Calculated properties

| Compound | Space group | experimental value | Theory | Volume per atom [A^3/atom] |
|---|---|---|---|---|
| Al8 Y1 Zr3 | R3m | - | r2SCAN | 18.2 |
| K2O2 | Cmce | volume = 19.10 Å³/atom (diffraction) | r2SCAN | 18.8 |
| As4 Cu3 Mn1 Sr2 | P-4m2 | - | r2SCAN | 19.2 |
| Ga2 Pd1 Sc1 | Pnma | - | r2SCAN | 16.7 |
| Cs4 Np3 O17 Si4 | C2/m | - | r2SCAN+U | 17.7 |
| RbVBr5 | Imm2 | - | r2SCAN+U+rVV10 | 39.7 |
| V-phase Sc2AlSi2 | - | - | r2SCAN | 17.3 |
| Pd2 Sn1 Y2 | P4/mbm | - | r2SCAN | 21.9 |